1. Mg₂AuSn [P4/mmm]: HSE06 volume per atom 20.6 Å3/atom
2. CsRb₂Bi [Fm3̄m]: r²SCAN ΔE_f -0.50 eV per atom
3. In₂SnS [I4̄2d], +0.75% uniaxial strain parallel to [110]: PET-OMat-S (machine-learned potential) lowest zone-center optical phonon frequency (negative if imaginary) 32.72 cm-1
4. In2Ga4P3Sb3 [P3m1]: PBEsol lowest zone-center optical phonon frequency (negative if imaginary) 29.10 cm-1
5. MnIrPtAl [F4̄3m]: PBEsol lowest zone-center optical phonon frequency (negative if imaginary) 124.1 cm-1
6. Pt₃Pd₃Ag₃CdIn₂ [Cmm2]: PBEsol (remark: without LO-TO splitting) highest Γ-point phonon frequency 194 cm-1
7. NbTiC₂ [P4/mmm], in the unit cell of ZrTiC₂: r²SCAN ρ_ab (phonon-limited, 300 K) 34.31 micro-ohm cm, e-ph resistivity at room temperature (I ∥ c) 28.76 micro-ohm cm, e-ph coupling constant 0.800, mean free path of electrons at room temperature 3.360 nm
8. chalcopyrite cadmium silicon arsenide [I4̄2d]: PBEsol volume per atom 23.8 Å3/atom
9. CoNiAg [I4mm]: PBEsol D(E) averaged from about 0.2 eV below to about 0.2 eV above E_F 0.917 states/eV per atom, Fermi velocity averaged over the Fermi surface 2.860 10⁵ m/s, spin polarization around the Fermi energy -66.72 %, G_VRH 71.22 GPa, Young's modulus E in the Hill approximation 187.9 GPa, maximum site-projected spin moment 1.748 μB
10. IrCu₃ [Pmm2]: PBEsol lowest zone-center optical phonon frequency (negative if imaginary) 78.98 cm-1, e-ph coupling constant 0.339, mean free path of electrons at room temperature 7.554 nm
11. ordered CdS₀.₂₅Se₀.₇₅ [P3m1]: WC computed E_g^dir 0.524 eV
12. fluorite-type strontium fluoride, Pnma symmetry before optimization: PET-OMat-S (machine-learned potential) (remark: doubtful: a label or description may not fit the structure that was computed) volume per atom 16.8 Å3/atom; vs experiment: volume = 15.54 Å³/atom (diffraction)